Computed values

formula & space group & system & functional & remark & result & experimental value \\
\hline
antifluorite potassium telluride & - & +1% biaxial strain in the (001) plane & PBE & doubtful & hole mass (harmonic mean over directions) 2.422 m_e & - \\
HfTiCN & P3m1 & - & PBE & - & density of states within about 0.2 eV of the Fermi level 0.581 states/eV per atom; mean Fermi velocity 3.155 10⁵ m/s & - \\
B20 ruthenium monosilicide & - & - & PBEsol & - & volume 13 Å³/atom & - \\
hcp silver & P6$_{3}$/mmc, No. 194 & at 1.5 GPa & PBEsol & - & density of states within about 0.2 eV of the Fermi level 0.279 states/eV per atom; mean Fermi velocity 13.34 10⁵ m/s; Drude plasma energy (mean over directions) 9.125 eV; Drude plasma energy (in the basal plane) 9.139 eV; Drude plasma energy (along c) 9.097 eV; resistivity times mean free path, ρλ (mean over directions) 8.131 10⁻¹⁶ Ω m² & Ag (Fm-3m) at ambient pressure: plasma energy = 9.12 eV (Drude model), plasma energy = 9 eV, plasma energy = 9 eV (approximate, Drude plasma energy) \\
BN (boron nitride) & F$\bar{4}$3m, No. 216 & at 8 GPa & PBEsol & without LO-TO splitting & highest zone-center phonon frequency 1074 cm-1 & BN (zinc blende, F-43m) at ambient pressure: highest zone-centre phonon = 1055 cm⁻¹ (UV Raman) \\
Zr3Hf & Pm-3m & - & r2SCAN & - & phonon-limited resistivity at 300 K 35 μΩ cm & - \\
Zn$_{2}$STe & R3m, No. 160 & +2.25% biaxial strain in the (0001) plane & PBE & - & calculated band gap 0.4 eV & unstrained ZnS0.5Te0.5 (alloy): band gap = 2.36 eV \\
LaYO$_{3}$ (lanthanum yttrium oxide) & P3m1, No. 156 & - & PBE0 & - & calculated band gap 6.3 eV & - \\